Task: estimate the r²SCAN result for trigonal La$_{4}$O [P3m1].
Answer: largest atomic moment 0.18 μB, magnetisation 0.01 T, size of the spin polarisation at Fermi level 11 % and lead of parallel spins over the best other order 73 meV per magnetic atom

Q: What does HSEsol give for trigonal Ba$_{24}$CuSb$_{7}$(BO$_{3}$)$_{8}$ [P$\bar{3}$m1]?
A: The largest atomic moment is 0.07 μB and the magnetisation is 0.00 T.

Q: What does r²SCAN give for orthorhombic ZrCoAs [Pnma] (remark: the magnetic order is undecided)?
A: The largest atomic moment is 0.47 μB, the magnetisation is 0.00 T, the size of the spin polarisation at Fermi level is 0.00 % and the lead of parallel spins over the best other order is -2 meV per magnetic atom.

Task: estimate the r²SCAN result for hexagonal Eu$_{3}$ClF$_{6}$ [P6$_{3}$/m] (remark: the magnetic order is undecided).
Answer: largest atomic moment 6.47 μB, magnetisation 1.42 T, size of the spin polarisation at Fermi level 100 % and lead of parallel spins over the best other order 0.0 meV per magnetic atom

Task: estimate the r²SCAN result for hexagonal CsTi$_{24}$Ta$_{6}$Ga$_{9}$C$_{18}$O$_{6}$ [P$\bar{6}$2m] (remark: the magnetic order is undecided).
Answer: largest atomic moment 0.05 μB, magnetisation 0.02 T and size of the spin polarisation at Fermi level 28 %

Q: What does r²SCAN+U+rVV10 give for monoclinic Na$_{3}$Co$_{7}$O$_{14}$ [Cm]?
A: The largest atomic moment is 1.04 μB, the magnetisation is 0.00 T and the lead of parallel spins over the best other order is -17 meV per magnetic atom.

Q: What does r²SCAN give for tetragonal CoMnS$_{2}$ [I$\bar{4}$2d]?
A: The largest atomic moment is 4.06 μB, the magnetisation is 0.30 T and the lead of parallel spins over the best other order is -249 meV per magnetic atom.

Task: estimate the HSEsol result for LiGdCu8Mg2Si4Te4Se12 [Pm] (remark: the magnetic order is undecided).
Answer: largest atomic moment 7.01 μB, magnetisation 0.00 T and lead of parallel spins over the best other order -1 meV per magnetic atom

Task: estimate the r²SCAN+D3 result for monoclinic GdAs$_{23}$Te$_{12}$Se$_{24}$ [Cm] (remark: the magnetic order is undecided).
Answer: largest atomic moment 7.01 μB, magnetisation 0.05 T and lead of parallel spins over the best other order 0.0 meV per magnetic atom

Q: What does r²SCAN give for cubic LuNi$_{4}$Ag [F$\bar{4}$3m]?
A: The largest atomic moment is 0.40 μB, the magnetisation is 0.20 T, the size of the spin polarisation at Fermi level is 66 % and the lead of parallel spins over the best other order is 11 meV per magnetic atom.

Q: What does r²SCAN give for tetragonal Mn$_{8}$Co$_{13}$Sb$_{8}$ [I$\bar{4}$m2]?
A: The largest atomic moment is 3.58 μB, the magnetisation is 1.13 T, the size of the spin polarisation at Fermi level is 34 % and the lead of parallel spins over the best other order is 115 meV per magnetic atom.

Task: estimate the r²SCAN+U result for Cs3Mo2O8 [C2/m] (remark: the magnetic order is undecided).
Answer: largest atomic moment 0.42 μB, magnetisation 0.04 T and lead of parallel spins over the best other order 0.0 meV per magnetic atom

Q: What does r²SCAN+U give for monoclinic FeTi$_{4}$Sn$_{3}$O$_{16}$ [C2/m]?
A: The largest atomic moment is 3.40 μB, the magnetisation is 0.00 T and the lead of parallel spins over the best other order is -4.6 meV per magnetic atom.

Q: What does r²SCAN+rVV10 give for monoclinic Ba$_{4}$MnCu$_{4}$Al [P2$_{1}$/m]?
A: The largest atomic moment is 3.91 μB, the magnetisation is 0.00 T, the size of the spin polarisation at Fermi level is 0.00 % and the lead of parallel spins over the best other order is -48 meV per magnetic atom.

Task: estimate the r²SCAN+U+rVV10 result for tetragonal KGdCu$_{2}$O$_{4}$ [P4/mmm].
Answer: largest atomic moment 6.88 μB, magnetisation 0.00 T and lead of parallel spins over the best other order -102 meV per magnetic atom

Task: estimate the HSE result for rhombohedral Ag$_{3}$SiO$_{4}$ [R3c].
Answer: largest atomic moment 0.16 μB and magnetisation 0.11 T

Q: What does r²SCAN give for T′-Nd$_{2}$CuO$_{4}$ [I4/mmm] (remark: 4f moments left out)?
A: The largest atomic moment is 0.48 μB, the magnetisation is 0.00 T and the lead of parallel spins over the best other order is -44 meV per magnetic atom.
When Nd2CuO4 (I4/mmm) is measured, the ordered moment is 1.3 μB (for Nd, roughly, at 0.4 K, by neutron scattering, on a single crystal).

Q: What does r²SCAN give for hexagonal Ti$_{5}$MoSb$_{3}$ [P6$_{3}$/mcm] (remark: the magnetic order is undecided)?
A: The largest atomic moment is 0.10 μB, the magnetisation is 0.02 T, the size of the spin polarisation at Fermi level is 25 % and the lead of parallel spins over the best other order is 0.0 meV per magnetic atom.

Task: estimate the HSE result for triclinic SrCu$_{7}$Mn$_{4}$AlGe$_{3}$Se$_{16}$ [P1].
Answer: largest atomic moment 4.42 μB and magnetisation 0.00 T

Task: estimate the r²SCAN result for VO2 [P4/nmm].
Answer: largest atomic moment 0.66 μB, magnetisation 0.00 T and lead of parallel spins over the best other order -43.1 meV per magnetic atom

Q: What does r²SCAN give for cubic EuPd$_{3}$O$_{4}$ [Pm$\bar{3}$n] (remark: the magnetic order is undecided)?
A: The largest atomic moment is 6.38 μB, the magnetisation is 0.76 T, the size of the spin polarisation at Fermi level is 62 % and the lead of parallel spins over the best other order is 5 meV per magnetic atom.

Task: estimate the r²SCAN result for monoclinic Ti$_{4}$VCrC$_{6}$ [P2/m].
Answer: largest atomic moment 1.72 μB, magnetisation 0.00 T, size of the spin polarisation at Fermi level 0.00 % and lead of parallel spins over the best other order -50 meV per magnetic atom

Task: estimate the r²SCAN+U result for tetragonal Ba$_{2}$CuIrO$_{6}$ [I4/m].
Answer: largest atomic moment 1.10 μB, magnetisation 0.00 T and lead of parallel spins over the best other order -14 meV per magnetic atom

Q: What does r²SCAN+U give for monoclinic FeAlO$_{3}$ [C2/m]?
A: The largest atomic moment is 3.73 μB, the magnetisation is 0.00 T and the lead of parallel spins over the best other order is -162 meV per magnetic atom.
As measured, FeAlO3 (orthorhombic, Pna21) has a saturation moment per atom of 0.08 μB (powder, approximate, spontaneous magnetization per Fe).